First-principles data

| crystal | symmetry | system | theory | remark | result | experimental value |
|---|---|---|---|---|---|---|
| SrSiAs2 | I-42d | - | DFT (PBEsol) | - | bulk modulus 49 GPa | - |
| Ta2O5 | Pmmn | +0.8% biaxial strain in the (100) plane | HSE06 hybrid DFT | - | calculated energy gap 3.96 eV | unstrained Ta2O5 (phase not stated): band gap 4.0 eV |
| Ca2 Mg3 Pd2 | C2/m | - | PET-OMat-S (machine-learned potential) | - | bulk modulus 44 GPa | - |
| Au1 Cu2 Zn1 | P4/mmm | - | revTPSS | - | calculated energy gap 0.00 eV | - |
| K1 N3 | P4/mmm | - | DFT-LDA | - | elastic tensor component C44 -12.67 GPa | - |
| Ba2 Br6 Ca1 | R-3m | - | r²SCAN+rVV10 | - | enthalpy of formation -2.54 eV/atom | - |
| K1 Na1 S4 Sc1 Y1 | P2/m | - | r2SCAN meta-GGA | - | atomic volume 23.3 A^3/atom | - |
| delafossite CuInO2 | R-3m | - | HSE06 hybrid DFT | without LO-TO splitting | highest Γ-point phonon frequency 675 1/cm | highest zone-centre phonon 678 cm⁻¹ (3-layer polytype, powder, Raman) |
| Mg2Cd2HgSe5 | Imm2 | - | DFT-LDA | - | atomic volume 27.0 A^3/atom | - |
| B1 Ca1 Pt3 | P-6m2 | - | DFT (PBEsol) | - | atomic volume 15.2 A^3/atom | - |
| Al2 B1 | R-3m | - | r²SCAN+D3(BJ) | - | enthalpy of formation 0.02 eV/atom | - |
| K2BrCl | Cmmm | - | HSE06 hybrid DFT | - | calculated lowest direct band-gap energy E_dir 5.482 eV | - |
| Al1 N2 Ti3 | P6_3/mmc | - | TM | - | D(E) averaged from about 0.4 eV below to about 0.4 eV above EF 0.457 states/eV per atom | - |
| tausonite (SrTiO3) | - | - | MACE-MPA-0+D3(BJ) (machine-learned potential) | - | atomic volume 12.0 A^3/atom | volume 11.85 Å³/atom (diffraction) |
| Hg2Pd3 | C2/m | - | DFT (PBEsol) | without LO-TO splitting | highest Γ-point phonon frequency 174 1/cm | - |
| Ge1 Hg1 Rb2 Se4 | I-4 | - | r2SCAN meta-GGA | - | lattice parameter along the a axis 7.791 Å; length of lattice vector c 8.578 Å; D_calc 4.848 g/cm^3; ⟨dNN⟩ 2.698 Å; mean bond length at the Rb site for 4-fold coordination 3.520 Å | - |
| Ba2 Bi1 Li2 Sb1 | P-6m2 | - | r²SCAN+D4 | - | average electron effective mass 0.37 mₑ | - |
| Hg1 Na2 S4 Si1 | I-42m | - | vdW-DF3-opt2 | - | atomic volume 24.4 A^3/atom | - |
| In3Li | Pm-3m | - | DFT (PBEsol) | - | electronic MFP λe (T = 300 K) 9.648 nm | - |
| Ag2 Al2 O1 S3 | Pc | - | HSE06 hybrid DFT | - | D_calc 4.030 g/cm^3; ⟨dNN⟩ 2.129 Å; lattice parameter along the a axis 6.132 Å; lattice parameter b 6.527 Å; length of lattice vector c 9.635 Å; β (conventional cell) 125.3 ° | - |
| Ge1 Li2 Pb1 Se4 | I-42m | - | rev-vdW-DF2 | - | atomic volume 24.7 A^3/atom | - |
| Sn3ZrSe8 | P-3m1 | - | HSE06 hybrid DFT | - | average electron effective mass 0.49 mₑ | - |
| Ag5 Ba2 Bi1 S3 Se3 | Cm | - | DFT (PBEsol) | - | bulk modulus 56 GPa | - |
| YSF | P-6m2 | on the lattice of YSeF | DD-RSH-CAM | - | calculated energy gap 3.29 eV | - |